Simulation summary

optB88-vdW predicts that ordered GaP0.25Sb0.75 (Amm2, #38) has a computed occupied-unoccupied gap of 0.035 eV.

PBEsol gives NbTiSr2O6 (I4/m, #87) an average volume per atom of 12 Å³/atom.

LDA+SOC gives Al2PdLi (Fm-3m, #225) a D(E) averaged from about 0.4 eV below to about 0.4 eV above EF of 0.226 states/eV per atom.

In the lab, PbTe (Fm-3m) shows a bulk modulus of 39.8 GPa. SevenNet-l3i5 (machine-learned potential) gives rock-salt PbTe (Fm-3m) a compression modulus of 39 GPa.

PBEsol predicts that Si2CGe (R3m, #160) (remark: doubtful) has an a-axis length of 3.380 Å and a lattice constant c of 17.96 Å.

LDA predicts that a neutral V_Se center in a sheet of GeSc2SeTe3 (28-atom supercell, elemental reference states) (remark: doubtful: it includes the strain energy of another functional's geometry) has a defect formation enthalpy ΔHf of 1.6 eV.

MACE-MPA-0 (machine-learned potential) gives Cd3CaC4O12 (P-1, #2) a θD^el of 371.0 K.

LDA predicts that the (110) face of IrRu (P4/mmm, #123) (thickness t = 7.7 Å) has a D(E) averaged from about 0.2 eV below to about 0.2 eV above EF of 1.291 states/eV per atom.